According to r2SCAN, CaCuPtSi2 (space group I-4m2) has a unit-cell parameter a of 4.113 angstrom, a c of 9.892 angstrom, a mass per unit volume of 7.043 g/cm3, an average nearest-neighbor distance ⟨d_NN⟩ of 2.553 angstrom, a shortest center-to-vertex distance in the Si coordination polyhedron of 2.390 angstrom and a maximum distance from Si to its first-shell neighbors of 2.421 angstrom.
At the HSE06+D3 level, BiSBr (space group P2_1/m) (-0.8% biaxial strain in the (100) plane) shows a unit-cell parameter a of 6.259 angstrom, a lattice parameter b of 4.060 angstrom, a c of 7.317 angstrom, a mass per unit volume of 5.734 g/cm3, an average nearest-neighbor distance ⟨d_NN⟩ of 2.753 angstrom and a shortest center-to-vertex distance in the S coordination polyhedron of 2.621 angstrom. In the lab, unstrained BiSBr (Pnma) shows a density of 6.83 g/cm³ (298 K, X-ray).
According to r2SCAN, CsSrBiBr6 (space group P312) (+0.8% biaxial strain in the (11-20) plane) has a unit-cell parameter a of 7.751 angstrom, a c of 7.947 angstrom, a mass per unit volume of 3.682 g/cm3, an average nearest-neighbor distance ⟨d_NN⟩ of 2.986 angstrom, a shortest center-to-vertex distance in the Sr coordination polyhedron of 3.051 angstrom and a maximum distance from Sr to its first-shell neighbors of 3.055 angstrom.
At the r2SCAN level, YNi (space group Cmcm) shows a unit-cell parameter a of 3.850 angstrom, a lattice parameter b of 10.39 angstrom, a c of 4.027 angstrom, a mass per unit volume of 6.087 g/cm3 and an average nearest-neighbor distance ⟨d_NN⟩ of 2.672 angstrom.
At the HSE06 level, Rb2SnAs2 (space group Ibam) shows a unit-cell parameter a of 7.539 angstrom, a lattice parameter b of 14.10 angstrom, a c of 6.982 angstrom, a mass per unit volume of 3.933 g/cm3, an average nearest-neighbor distance ⟨d_NN⟩ of 3.010 angstrom and an average bond length from Sn to its 4 closest atoms of 2.637 angstrom. Experimentally, it has a = 7.454, b = 13.974, c = 6.942 Å (diffraction, on the paper's own axes).
According to PBEsol, NbVF6 (space group I4/mmm) (+0.5% uniaxial strain along [110]) has a unit-cell parameter a of 5.656 angstrom, a c of 7.912 angstrom, a mass per unit volume of 3.383 g/cm3, an average nearest-neighbor distance ⟨d_NN⟩ of 1.983 angstrom, a shortest center-to-vertex distance in the Nb coordination polyhedron of 1.985 angstrom and a maximum distance from Nb to its first-shell neighbors of 2.013 angstrom.
At the HSE06 level, Y3GaO6 (space group Cmc2_1) shows a unit-cell parameter a of 8.833 angstrom, a lattice parameter b of 11.09 angstrom, a c of 5.393 angstrom, a mass per unit volume of 5.438 g/cm3, an average nearest-neighbor distance ⟨d_NN⟩ of 2.027 angstrom and a shortest center-to-vertex distance in the Ga coordination polyhedron of 1.834 angstrom. As measured, it has a = 8.843, b = 11.098, c = 5.398 Å (powder, 295 K, X-ray diffraction, on the paper's own axes).
At the r2SCAN level, Ta4NbMoC3 (space group P3m1) shows a unit-cell parameter a of 3.107 angstrom, a c of 14.68 angstrom, a mass per unit volume of 12.84 g/cm3 and an average nearest-neighbor distance ⟨d_NN⟩ of 2.172 angstrom.
At the r2SCAN level, In3Al4As7 (space group R3m) shows a unit-cell parameter a of 4.141 angstrom, a c of 71.16 angstrom, a mass per unit volume of 4.604 g/cm3 and an average nearest-neighbor distance ⟨d_NN⟩ of 2.491 angstrom.
At the r2SCAN level, NbNi5 (space group F-43m) (at 2 GPa) shows a unit-cell parameter a of 6.511 angstrom, a mass per unit volume of 9.299 g/cm3, an average nearest-neighbor distance ⟨d_NN⟩ of 2.427 angstrom, a shortest center-to-vertex distance in the Nb coordination polyhedron of 2.700 angstrom, a maximum distance from Nb to its first-shell neighbors of 2.819 angstrom and a (V − V_0)/V_0 of -0.835 %.
According to r2SCAN, Zn2SSe (space group P-4m2) (+0.8% biaxial strain in the (001) plane) has a unit-cell parameter a of 3.942 angstrom, a c of 10.93 angstrom, a mass per unit volume of 4.726 g/cm3, an average nearest-neighbor distance ⟨d_NN⟩ of 2.388 angstrom, a shortest center-to-vertex distance in the S coordination polyhedron of 2.357 angstrom and a maximum distance from S to its first-shell neighbors of 2.357 angstrom.
According to r2SCAN, Ta2CrIr (space group P4/mmm) (at 4 GPa) has a unit-cell parameter a of 3.116 angstrom, a c of 6.227 angstrom, a mass per unit volume of 16.64 g/cm3, an average nearest-neighbor distance ⟨d_NN⟩ of 2.672 angstrom, a shortest center-to-vertex distance in the Ta coordination polyhedron of 2.646 angstrom and a (V − V_0)/V_0 of -1.492 %.
At the r2SCAN level, Heusler HfPd2In shows a unit-cell parameter a of 6.545 angstrom, a mass per unit volume of 11.99 g/cm3 and an average nearest-neighbor distance ⟨d_NN⟩ of 2.834 angstrom. In experiments on it, a = 6.53 Å (polycrystal, powder XRD).
According to r2SCAN, rutile VO2 (at 10 GPa) has a unit-cell parameter a of 4.481 angstrom, a c of 2.800 angstrom, a mass per unit volume of 4.899 g/cm3, an average nearest-neighbor distance ⟨d_NN⟩ of 1.893 angstrom, a shortest center-to-vertex distance in the V coordination polyhedron of 1.893 angstrom and a maximum distance from V to its first-shell neighbors of 1.894 angstrom. Measurements on VO2 (C4 (rutile type), P42/mnm) at ambient pressure find a density of 4.65 g/cm³. Measurements on VO2 (tetragonal, P42/mnm) at ambient pressure find a = 4.549 Å.
According to r2SCAN, Ag2HgSnS4 (space group I-42m) has a unit-cell parameter a of 5.756 angstrom, a c of 11.94 angstrom, a mass per unit volume of 5.568 g/cm3, an average nearest-neighbor distance ⟨d_NN⟩ of 2.475 angstrom and an average bond length from S to its 4 closest atoms of 2.525 angstrom. In the lab, Ag2HgSnS4 (orthorhombic) shows a density of 5.774 g/cm³ (calculated from lattice parameters, X-ray).
At the HSE06 level, WMoO6 (space group R3m) (+1% uniaxial strain along [0001]) shows a unit-cell parameter a of 5.370 angstrom, a c of 13.49 angstrom, a mass per unit volume of 5.558 g/cm3, an average nearest-neighbor distance ⟨d_NN⟩ of 1.756 angstrom, a shortest center-to-vertex distance in the Mo coordination polyhedron of 1.748 angstrom and a maximum distance from Mo to its first-shell neighbors of 1.748 angstrom.